Task: estimate the DFT-r2SCAN result for BaNi2Ge2O7 (I4/mmm) (remark: not the ground state).
Answer: average volume per atom 10.7 A^3/atom

Task: estimate the PET-OMAD-S (machine-learned potential) result for CaLaAsTe (R3m).
Answer: average volume per atom 30.2 A^3/atom

Task: estimate the rev-vdW-DF2 result for ordered Ni2Ge0.5Si0.5 (P4/mmm).
Answer: average volume per atom 12.9 A^3/atom

Q: What does DFT-r2SCAN give for AgSnGaF6 (P3) (-3% biaxial strain parallel to (0001))?
A: The average volume per atom is 13.3 A^3/atom.

Q: What does r2SCAN+SOC give for Ga2Al3N3P2 (R3m) (7.5 GPa)?
A: The average volume per atom is 13.5 A^3/atom.

Q: What does r2SCAN+SOC give for HfNbCSn (P-6m2)?
A: The average volume per atom is 16.5 A^3/atom.

Task: estimate the AM05 result for Cs2AuAs (Cmcm).
Answer: average volume per atom 36.7 A^3/atom

Q: What does DFT (LDA) give for Li2Hg2PSb (R3m)?
A: The average volume per atom is 20.8 A^3/atom.

Task: estimate the DFT-HSE06 result for Ba3Te (C2/m).
Answer: average volume per atom 59.1 A^3/atom

Q: What does SCAN give for 1T-PdSe2 (P-3m1) (+1% uniaxial strain along [0001])?
A: The average volume per atom is 20.4 A^3/atom.
Measurements on unstrained PdSe2 (Pbca) find a volume of 21.20 Å³/atom (diffraction).

Task: estimate the DFT-PBEsol result for wolframite-type magnesium tungstate (+1.6% biaxial strain parallel to (001)).
Answer: average volume per atom 11.2 A^3/atom
In experiments on unstrained MgWO4 (P2/c), the volume is 11.00 Å³/atom (diffraction).

Q: What does GAM give for CdHg2ZnTe4 (P-4m2) (+1% biaxial strain in the (110) plane)?
A: The average volume per atom is 37.5 A^3/atom.

Task: estimate the DFT-HSE06 result for ZrRu2Zn (P4/mmm).
Answer: average volume per atom 15.1 A^3/atom

Q: What does PET-MAD-S 1.6+D3(BJ) (machine-learned potential) give for Sr2SeBr2 (C2/m)?
A: The average volume per atom is 33.9 A^3/atom.

Task: estimate the DFT-r2SCAN result for AlAsO4 (P2/c).
Answer: average volume per atom 8.8 A^3/atom
Measurements on AlAsO4 (P3121) find a volume of 13.66 Å³/atom (diffraction).

Task: estimate the optB86b-vdW result for BaSn2N2 (R-3m).
Answer: average volume per atom 19.8 A^3/atom

Task: estimate the revTPSS result for Al3NPAs (Imm2).
Answer: average volume per atom 17.1 A^3/atom

Q: What does MACE-MPA-0 (machine-learned potential) give for In3NbTe2 (I4/mmm) (remark: doubtful: it relaxed to a cell whose proportions differ from the given one's by over 8%)?
A: The average volume per atom is 30.5 A^3/atom.

Q: What does DFT-PBEsol give for MgCdZn2O4 (I-42m)?
A: The average volume per atom is 12.7 A^3/atom.

Q: What does DFT-r2SCAN give for HfTiN2O (I4mm) (-1.6% biaxial strain in the (110) plane)?
A: The average volume per atom is 15.3 A^3/atom.

Q: What does vdW-DF3-opt2 give for KNa2VO4 (I-42m) (5 GPa)?
A: The average volume per atom is 13.7 A^3/atom.

Q: What does DFT-PBEsol give for Rb3TaTe2Po2 (Fmm2)?
A: The average volume per atom is 42.9 A^3/atom.

Task: estimate the SG4 result for Sc2PbSnO6 (R3) (+3% biaxial strain parallel to (0001)).
Answer: average volume per atom 13.4 A^3/atom

Task: estimate the MACE-MPA-0 (machine-learned potential) result for MgLaNi2P2 (P-3m1) (-0.5% biaxial strain parallel to (11-20)).
Answer: average volume per atom 16.4 A^3/atom

Task: estimate the HISS result for Ti2ZnN (Cmcm).
Answer: average volume per atom 12.4 A^3/atom

Q: What does DFT-PBEsol give for Hf2CN (Pnnm)?
A: The average volume per atom is 11.9 A^3/atom.

Task: estimate the PET-OMat-S (machine-learned potential) result for SnTe2 (Fdd2).
Answer: average volume per atom 45.8 A^3/atom

Task: estimate the DFT-HSE06 result for Pb3SeTe2 (Immm).
Answer: average volume per atom 32.8 A^3/atom

Task: estimate the DFT-r2SCAN result for LuBiO3 (R-3) (at 8 GPa).
Answer: average volume per atom 13.8 A^3/atom

Task: estimate the DFT (LDA) result for hexagonal lithium phosphide (9 GPa).
Answer: average volume per atom 11.8 A^3/atom
Experiment gives Li3P (P63/mmc) at ambient pressure a volume of 14.63 Å³/atom (167 K, diffraction).

Task: estimate the DFT (LDA) result for CaScAu2Ga2 (P-3m1).
Answer: average volume per atom 19.0 A^3/atom

Task: estimate the PET-OMAD-S+D3(BJ) (machine-learned potential) result for Sr2SI2 (P-3m1).
Answer: average volume per atom 33.6 A^3/atom